ordered Cd0.5Hg0.5Se0.25Te0.75 [Amm2] by DFT-r2SCAN => reflectance R at λ = 589 nm 34.35 %, refractive index at a wavelength of 589 nm 3.456, k at 589 nm 1.096, refractive index at a wavelength of 193 nm 1.851, k at 193 nm 2.118
FeHf3Ir2 [P4/mmm] by DFT-PBEsol => degree of spin polarisation around E_F 27.47 %, maximum site-projected spin moment 0.980 Bohr magnetons
MnPtNi2 [P4/mmm] by optB88-vdW => magnetic moment per atom 1.13 μ_B/atom
alpha-B, (11-20) biaxial strain, ε = +1.6% by DFT (LDA) => theoretical E_gap 1.44 eV [measured: unstrained B (phase not stated): band gap = 1.55 eV (298 K)]
Nb5Si3 [I4/mcm], pressurized to 8 GPa by DFT-r2SCAN => change in cell volume -3.570 %
ordered Hg0.2Mg0.4Zn0.4Se0.2Te0.8 [Cm], (010) biaxial strain, ε = +2% by DFT-r2SCAN => electron effective mass m* 0.11 m₀
C9H5F3MoO3 [P1] by PET-OMat-S+D3(BJ) (machine-learned potential) => volume 12.1 Å³/atom [measured: volume = 12.06 Å³/atom (123 K, diffraction)]
Br2GeI [C2/m] by GW (G0W0 from r2SCAN) => theoretical direct gap E_g,dir 4.911 eV
S8Se2Sn4V [P3m1] by DFT (LDA) => magnetic moment per atom 0.07 μ_B/atom
C2In13 [R-3m] by DFT-PBEsol => bulk modulus B 46 GPa
D019 SnTi3, +1.5% strain along the [0001] axis, no transverse cell relaxation by DFT (LDA) (remark: doubtful: the average over energy may be far from the value at the Fermi level itself, and can even change the other way) => density of states N(E) averaged over approximately E_F ± 0.2 eV 1.164 states/eV per atom
Ni2ScSi3 [I4/mmm], under uniaxial strain of +2% in the [100] direction by DFT-r2SCAN => volume 14.2 Å³/atom
CeGa [Cmcm] by LDA+SOC => magnetic moment per atom 0.35 μ_B/atom
epsilon-Fe3N, +−+− spin arrangement by DFT-PBEsol => maximum site-projected spin moment 1.506 Bohr magnetons, density of states N(E) averaged over approximately E_F ± 0.4 eV 1.474 states/eV per atom [measured: Fe3N (P6322): ordered moment = 2.2 μB (powder, for Fe, 4.2 K, time-of-flight neutron diffraction)]
C5Ge2Si7 [R3m], pressurized to 2 GPa by GFN1-xTB (tight binding) => density of states N(E) averaged over approximately E_F ± 0.4 eV 0.289 states/eV per atom
ClLi4N [R-3m], +3% (10-10) biaxial strain, out-of-plane dimension fixed by DFT-PBEsol => lowest optical phonon frequency at Γ (imaginary shown as negative) 116.2 cm^-1, ε_∞ (isotropic average) 4.082, isotropically averaged refractive index n(λ → ∞) 2.020